{"compound": "WRuO4", "space_group": "Cmmm", "system": "P substituting for O (next to 2 Ru and 1 W), 12.5% P", "method": "DFT-LDA", "density of states within about 0.4 eV of the Fermi level [states/eV per atom]": 0.357}
{"compound": "AlGa2As3(010) surface", "space_group": "Imm2, #44", "system": "12.1-Å-thick slab", "method": "GGA-PBEsol", "electron affinity [eV]": 4.3}
{"compound": "L12 PtNi3", "space_group": "Pm-3m", "system": "(111) surface, 10.6 Å film", "method": "r²SCAN", "remark": "doubtful: it includes the strain energy of another functional's geometry", "surface energy [J/m2]": 1.8}
{"compound": "MoTiSrBa2O8", "space_group": "R3m, #160", "method": "GGA-PBE", "calculated band gap [eV]": 2.6}
{"compound": "rock-salt YN", "system": "neutral nitrogen vacancy, 32-site supercell", "method": "AM05", "remark": "doubtful", "net spin moment of the cell [μB]": 0.001, "largest spin moment on one atom [μB]": 0.000}
{"compound": "PdPtSi", "space_group": "Amm2, #38", "system": "neutral palladium-on-silicon antisite defect (next to 4 Pd and 5 Pt), 36-atom supercell, elemental reference states", "method": "SevenNet-l3i5 (machine-learned potential)", "formation energy [eV]": 1.8}
{"compound": "trirutile-type TiLi2F6(001) surface", "system": "9.1-Å-thick slab", "method": "r²SCAN+D3(BJ)-ATM", "electron affinity [eV]": 3.7}
{"compound": "ScGe2SbTe5", "space_group": "P3m1, #156", "system": "neutral antimony vacancy, 36-atom supercell, elemental reference states", "method": "rVV10", "remark": "doubtful", "formation energy [eV]": 1.0}
{"compound": "Ta2BP(11-20) surface", "space_group": "R-3m, #166", "system": "8.3-Å-thick slab", "method": "revPBE", "calculated band gap [eV]": 0.0}
{"compound": "4H hexagonal Ag", "method": "RPBE", "volume [Å³/atom]": 19, "expt.": "volume = 18.04 Å³/atom (diffraction)"}
{"compound": "CuIrBeLi", "space_group": "F-43m, #216", "method": "GGA-PBEsol", "density of states within about 0.4 eV of the Fermi level [states/eV per atom]": 0.264}
{"compound": "SnCuAg2(100) surface", "space_group": "Pmmn, #59", "system": "4.7-Å-thick slab", "method": "GGA-PBE", "remark": "doubtful", "density of states within about 0.2 eV of the Fermi level [states/eV per atom]": 0.406}
{"compound": "Ta3Ge2Si4(001) surface", "space_group": "C222, #21", "system": "20.0-Å-thick slab", "method": "GGA-PBE", "surface energy [J/m2]": 2.3}
{"compound": "NbLi2SbO6", "space_group": "R3, #146", "system": "neutral niobium vacancy, 40-site supercell", "method": "GGA-PBE", "net spin moment of the cell [μB]": 5.001, "largest spin moment on one atom [μB]": 0.556}
{"compound": "CuAu-ordered GaInSb2", "system": "cadmium replacing gallium, on 1 of 8 sublattice sites", "method": "r²SCAN", "remark": "doubtful: it includes the strain energy of another functional's geometry", "substitution energy [eV]": 0.4}
{"compound": "LaIrGe", "space_group": "I41md", "system": "Pb substituting for Ir, 1 in 10", "method": "r²SCAN", "lattice constant a [Å]": 4.359, "lattice constant c [Å]": 14.63, "mean distance from the doped site to its 3 nearest neighbours [Å]": 2.710, "change in volume per atom [%]": 2.036}
{"compound": "Nb2TiC3", "space_group": "P-3m1", "system": "N substituting for C (next to 6 Nb), 8.33% N", "method": "GGA-PBE", "density of states within about 0.4 eV of the Fermi level [states/eV per atom]": 0.368}
{"compound": "γ-GaSe", "space_group": "R3m, #160", "system": "antimony replacing selenium (site 1 of 2), doped at 1 in 14, biaxially strained by -1% in the (0001) plane", "method": "rVV10", "remark": "doubtful: it includes the strain energy of another functional's geometry", "substitution energy [eV]": 2.0}
{"compound": "alpha-Si3N4", "system": "sulfur replacing nitrogen (site 4 of 4), on 1 of 16 sublattice sites", "method": "r²SCAN", "net spin moment of the cell [μB]": 1, "largest spin moment on one atom [μB]": 0.076}
{"compound": "NbVN2", "space_group": "P-6m2", "system": "(11-20) surface, 4.3 Å film", "method": "GGA-PBE", "work function [eV]": 3.8}
{"compound": "ZnTe(10-10) surface", "space_group": "P6422, #181", "system": "9.9-Å-thick slab", "method": "GGA-PBE", "remark": "doubtful: it includes the strain energy of another functional's geometry", "surface energy [J/m2]": 0.3, "expt.": "ZnTe (F-43m): surface energy = 0.56 J/m² ((110) face, fracture energy, fracture experiments)"}
{"compound": "Mg3SeTe2", "space_group": "Imm2, #44", "system": "aluminum replacing magnesium (next to 1 Se and 3 Te), on 1 of 15 sublattice sites", "method": "HSE", "calculated widest gap near the Fermi level [eV]": 2.528, "calculated gap between filled and empty levels [eV]": 0.000, "largest spin moment on one atom [μB]": 0.056}
{"compound": "SnAgLi2(110) surface", "space_group": "Fm-3m, #225", "system": "6.7-Å-thick slab", "method": "revPBE", "work function [eV]": 3.8}
{"compound": "VTiHf2O8", "space_group": "Cm, #8", "method": "GGA-PBE", "volume [Å³/atom]": 13}